First-principles data

## Cu3Co (R-3m, no. 166)
EAM (force field) results
cell volume per atom: 11.7 Å³ per atom

## Sc4Zr2Bi2ON (I4/mmm)
DFT (r2SCAN) results
cell volume per atom: 18.3 Å³ per atom

## zinc-blende GaP (F-43m)
DFT (LDA) results
cell volume per atom: 20.1 Å³ per atom
expt.: volume = 20.24 Å³/atom (diffraction)

## HfCaNa2Te4 (P2/m, no. 10), under an applied pressure of 6 GPa
DFT-PBEsol results
cell volume per atom: 25.7 Å³ per atom

## Ga2BAs3 (Imm2, no. 44)
HISS results
cell volume per atom: 19.1 Å³ per atom

## RhScTe (F-43m, no. 216), biaxially strained by +0.75% in the (001) plane
TPSSh results
cell volume per atom: 20.6 Å³ per atom

## RhYC2 (C2, no. 5)
DFT-PBEsol results
remark: doubtful: it relaxed to a cell whose proportions differ from the given one's by over 8%
cell volume per atom: 13.0 Å³ per atom

## SnSc2Se4 (Fd-3m, no. 227)
DFT (LDA) results
cell volume per atom: 26.0 Å³ per atom